orthorhombic ZnSiN2, -3% uniaxial strain along [010] | DFT (PBEsol) | unit-cell parameter a: 5.293 Å | length of lattice vector b: 6.054 Å | c lattice constant: 5.057 Å | theoretical density: 4.980 g/cc | mean nearest-neighbor separation: 1.803 Å | shortest N nearest-neighbour distance: 1.733 Å; vs experiment: ZnSiN2 (Pna21): a = 5.246, b = 6.28, c = 5.022 Å (powder XRD, on the paper's own axes)
orthorhombic TiW2TaSi4 (space group Pmm2) | DFT (PBE) | unit-cell parameter a: 3.020 Å | length of lattice vector b: 7.754 Å | c lattice constant: 5.212 Å | theoretical density: 9.646 g/cc | mean nearest-neighbor separation: 2.578 Å